Simulation summary

Compound & Space group & Case & Functional & Result & measured \\
\hline
Ca$_{3}$CuO$_{2}$F$_{4}$ & P4/mmm, No. 123 & - & r2SCAN meta-GGA & crystal density 3.82 g/cm3; ΔE vs. competing phases 9 meV/atom; E$_{coh}$ 5.28 eV per atom & - \\
LiBe$_{2}$(BO$_{3}$)F$_{2}$ & P1, No. 1 & - & r²SCAN+rVV10 & shear modulus μ 45 GPa; Young's modulus (Y) 103 GPa & - \\
NaYS$_{2}$ (sodium yttrium sulfide) & P6$_{3}$mc, No. 186 & - & HSE06 hybrid DFT & calculated direct band gap 4.11 eV; crystal density 3.19 g/cm3; ΔE vs. competing phases 26 meV/atom & - \\
MnFe$_{2}$GeO$_{6}$ & R3, No. 146 & - & r²SCAN+U & maximum on-site magnetic moment 4.11 Bohr magnetons; saturation magnetisation μ_0M_s 0.57 T; magnetic energy difference ΔE = E$_{other}$ − E$_{FM}$ (lowest-energy other order) -117 meV per magnetic atom & - \\
Ag$_{2}$TiO$_{3}$ (silver titanate) & Imm2, No. 44 & - & r²SCAN+rVV10 & net magnetization 0.00 Bohr magnetons per atom & - \\
MoO2Cl2 & P4/mbm & - & DFT (PBE) & formation energy -1.50 eV per atom & MoO2Cl2 (phase not stated): formation enthalpy = -732.1 kJ/mol (298 K) \\
NaScSe$_{2}$ (sodium scandium selenide) & R-3m, No. 166 & - & an optimally tuned hybrid (PBE-based, with a spin-orbit correction) & calculated E$_{g}$^dir − E$_{g}$ (optimally tuned hybrid) 0.90 eV & - \\
Tl$_{4}$WO$_{5}$ (thallium tungsten oxide) & I-4, No. 82 & - & HSE06 hybrid DFT & calculated direct band gap 3.07 eV & - \\
BaTi$_{2}$As$_{2}$O & P4/mmm, No. 123 & - & PBEsol+DMFT at 600 K with a fixed double counting, paramagnetic & band gap of the paramagnetic state from DMFT 0.0 eV; DMFT mass enhancement 1.3; DMFT Sommerfeld coefficient C$_{el}$/T per formula unit 10.3 mJ/(mol K²); max. local √⟨m_z²⟩ (DMFT) 1.51 Bohr magnetons; largest long-time local moment (z component, paramagnetic DMFT) 0.3 Bohr magnetons & - \\
Ti-Mn-Cu compound Ti$_{4}$Mn$_{3}$Cu & Im-3m, No. 229 & non-spin-polarized & r2SCAN meta-GGA & atomic volume 13.2 Å^3/atom & - \\
CaCuAlP$_{2}$ (calcium copper aluminum phosphide) & P3m1, No. 156 & - & r²SCAN+rVV10 & calculated band-gap energy 0.08 eV & - \\
FrRa$_{2}$SbBr$_{2}$ & P-3m1, No. 164 & - & r²SCAN+rVV10 & formation energy -1.72 eV per atom & - \\
Tl$_{2}$Fe$_{4}$O$_{7}$ (thallium iron oxide) & Cm, No. 8 & - & r2SCAN meta-GGA & formation energy -1.32 eV per atom & - \\
NbFe2P2 & I4/mmm & - & r2SCAN meta-GGA & atomic volume 12.0 Å^3/atom & - \\
CaCdO$_{2}$ (calcium cadmium oxide) & P6$_{3}$mc, No. 186 & - & r²SCANh & calculated direct band gap 3.19 eV; crystal density 5.74 g/cm3; ΔE vs. competing phases 80 meV/atom & Cd0.5Ca0.5O (alloy, Fm-3m): optical gap = 2.83 eV \\
K$_{2}$MnPdF$_{6}$ (potassium manganese palladium fluoride) & Fm-3m, No. 225 & - & HSE06 hybrid DFT & calculated band-gap energy 2.68 eV & - \\
Ca$_{2}$ZrN$_{2}$ (calcium zirconium nitride) & P-3m1, No. 164 & - & r²SCAN+rVV10 & calculated band-gap energy 0.00 eV & - \\
Fe$_{2}$VO$_{5}$ (iron vanadium oxide) & Cmc2$_{1}$, No. 36 & - & r²SCAN+U & formation energy -1.94 eV per atom & - \\
NaAuS (sodium gold sulfide) & Fddd, No. 70 & - & r²SCAN+rVV10 & B$_{0}$ 42 GPa & - \\
K$_{2}$NiAs$_{2}$ (potassium nickel arsenide) & Cmcm, No. 63 & - & r²SCAN+rVV10 & formation energy -0.53 eV per atom & - \\
MgBeTe$_{2}$ (magnesium beryllium telluride) & I-42d, No. 122 & - & r²SCAN+rVV10 & crystal density 4.37 g/cm3; ΔE vs. competing phases 38 meV/atom; E$_{coh}$ 3.38 eV per atom & - \\
austenitic Ni$_{2}$MnGa & - & - & DFT (PBE) & atomic volume 12.2 Å^3/atom & - \\
Os$_{2}$Si$_{3}$C & I-4m2, No. 119 & - & r2SCAN meta-GGA & atomic volume 12.1 Å^3/atom & - \\
Co-Ti-Ga compound Co$_{2}$TiGa & Fm-3m, No. 225 & - & r2SCAN meta-GGA & crystal density 7.94 g/cm3; ΔE vs. competing phases -85 meV/atom; E$_{coh}$ 4.75 eV per atom; N(E$_{F}$) 0.26 per eV per atom & - \\